DFT results

Sb₂SeTe₂, sheet, biaxially strained in plane by +3% by DFT-HSE06 -> theoretical minimum vertical band gap 1.139 eV
SnHfO4 in Pnc2 by HSEsol -> theoretical minimum vertical band gap 4.703 eV
CaCdCl4, sheet, on the lattice of CaZnCl4 by HSEsol -> theoretical minimum vertical band gap 5.721 eV
KSrHfBiO6 in F-43m, +0.75% biaxial strain in the (001) plane by HSE06@PBE -> theoretical minimum vertical band gap 3.272 eV
baddeleyite-type HfO₂ by r²SCAN+rVV10 -> theoretical minimum vertical band gap 4.551 eV [measured: smallest direct gap = 5.61 eV (monoclinic, powder, 300 K, diffuse reflectance)]
MgZn3O4 in Pm by HSE06@PBE -> theoretical minimum vertical band gap 2.992 eV [measured: MgZn3O4 (alloy, P63mc): band gap = 3.83 eV (film, optical absorption)]
SnLi₈O₆ in R-3, under biaxial strain of -2% in the (10-10) plane by DFT-PBEsol -> theoretical minimum vertical band gap 4.244 eV
Ti₂SrBaO₆ in P4/mmm, P = 6 GPa by HSEsol -> theoretical minimum vertical band gap 3.282 eV [measured: Ti2SrBaO6 (alloy, Pm-3m): smallest direct gap = 3.96 eV (film, optical transmittance)]
TiZrPb₂O₆ in I4mm by DFT-HSE06 -> theoretical minimum vertical band gap 3.808 eV
AlH3 in R-3c, -1.5% biaxial strain in the (10-10) plane by HSE06@PBE -> theoretical minimum vertical band gap 4.048 eV [measured: unstrained AlH3 (R-3c): optical gap = 3.72 eV (powder, UV-vis diffuse reflectance absorption edge)]
MoWS₃Se in P3m1, under biaxial strain of -0.5% in the (0001) plane by HSE06@PBE -> theoretical minimum vertical band gap 2.355 eV
kyanite (Al2SiO5) in P-1, +3% uniaxial strain along [001], other dimensions held by DFT-r2SCAN -> theoretical minimum vertical band gap 6.393 eV [measured: unstrained Al2SiO5 (kyanite, P-1): band gap = 9.4 eV (300 K, normal-incidence specular reflectance)]
SnGeSe₂, sheet by DFT-HSE06 -> theoretical minimum vertical band gap 1.652 eV
SrH₂GeO₄ in I-42d by HSE06@PBE -> theoretical minimum vertical band gap 6.211 eV
ZnSiN₂ in R3m, under biaxial strain of +0.8% in the (0001) plane by HSE06@PBE -> theoretical minimum vertical band gap 2.110 eV
Sn₄S₅Se₃ in P3m1, under biaxial strain of +1% in the (0001) plane by GLLB-SC -> theoretical minimum vertical band gap 1.339 eV [measured: unstrained SnS1.25Se0.75 (alloy, P-3m1): optical gap = 1.71 eV (300 K, piezoreflectance)]
MoWTe₄ in P-6m2, under biaxial strain of +1% in the (0001) plane by rev-vdW-DF2 -> theoretical minimum vertical band gap 0.846 eV
ZnO in P4₂/mnm by HSE06@PBE -> theoretical minimum vertical band gap 2.583 eV [measured: ZnO (P63mc): band gap = 3.37 eV (powder, 10 K, photoluminescence)]
wurtzite AlAs in P6₃mc by GW (G₀W₀@PBEsol) -> theoretical minimum vertical band gap 2.447 eV [measured: AlAs (zincblende, F-43m): smallest direct gap = 3.14 eV (300 K, transmission)]
cubic ScF₃ by GW (G₀W₀@PBE) -> theoretical minimum vertical band gap 11.35 eV
Ga₃PAs₂ in P3m1 by HSEsol -> theoretical minimum vertical band gap 1.662 eV
BiSbSeTe2 in R3m by r²SCAN+D3(BJ) -> theoretical minimum vertical band gap 0.347 eV
CdSb in Pbca, under biaxial strain of +0.75% in the (001) plane by PBE+D3 (remark: doubtful: the gap is so narrow that the bands may be crossed or inverted) -> theoretical minimum vertical band gap 0.317 eV
HfSiC₂ in R3m, under biaxial strain of +2% in the (0001) plane by HSE06@PBE -> theoretical minimum vertical band gap 2.223 eV